Calculated properties

| Crystal | Symmetry | System | Theory | Remark | Magnetic moment [μB/atom] | measured |
|---|---|---|---|---|---|---|
| Eu2FeH6 | Fm-3m, cubic | -0.5% (001) biaxial strain | r²SCAN | - | 1.6 | - |
| PtNi5 | P-6m2, hexagonal | +1.5% (0001) biaxial strain | LDA | - | 0.6 | - |
| K2RuO2F | P-3m1, trigonal | - | LDA+SOC | - | 0.1 | - |
| Fe3Ge | Fm-3m, cubic | +3% (110) biaxial strain | GGA-PBEsol | - | 1.3 | unstrained Fe3Ge (Fm-3m): saturation moment per atom = 1.323 μB (saturation magnetisation) |
| MnPt5 | Cmmm, orthorhombic | - | GGA-PBEsol | - | 0.7 | - |
| Na3EuBi2S6 | C2/m | - | HSE | - | 0.5 | - |
| stannite Cu2CoGeSe4 | - | - | vdW-DF-cx | - | 0.0 | - |
| Ru2Co2Ni | P2/m, monoclinic | -1% (001) biaxial strain | GGA-PBEsol | - | 0.7 | - |
| VNbO4 | Cmm2 | - | r²SCAN | - | 0.3 | - |
| Tl2MnSnSe4 | I-42m, tetragonal | - | LDA | - | 0.0 | - |
| YBaCuFeO5 | P4mm, tetragonal | +1% uniaxial deformation along [001] | GGA-PBEsol | not the ground state | 0.5 | - |
| VAu4 | C2/m, monoclinic | - | HISS | - | 0.0 | VAu4 (Ni4Mo type, I4/m): saturation moment per atom = 0.184 μB |
| VPtSSe3 | Pm, monoclinic | - | HSE06+D3(BJ) | - | 0.2 | - |
| Ru5Co | P4/mmm, tetragonal | - | GGA-PBEsol | doubtful | 0.0 | - |
| MnCr2Se4 | P-1, triclinic | -3% (001) biaxial strain | WC | - | 0.0 | - |
| LaOsH6 | R-3m, rhombohedral | - | r²SCAN+SOC | - | 0.1 | - |
| Ba3Fe2PbO9 | P-3m1 | - | PBEsol+SOC | not the ground state | 0.5 | - |
| BaSr2NiS2O2 | P1, triclinic | - | GAM | - | 0.2 | - |
| CuAl2-type FeSn2 | - | - | BLYP | not the ground state | 0.5 | - |
| CrPt2Ni2 | C2/m | on the lattice of WPt2Ni2 | r²SCAN | - | 0.9 | - |
| FeCd2Ag | P4/mmm, tetragonal | - | PBEsol+SOC | - | 0.6 | - |
| TiVBr6 | P-31m, trigonal | - | PBEsol+SOC | - | 0.0 | - |
| La2FeZnO6 | R-3 | at 5 GPa | PBEsol+SOC | - | 0.2 | - |
| Y4MnFeZn2C2 | I4/mmm, tetragonal | - | HSE | - | 0.6 | - |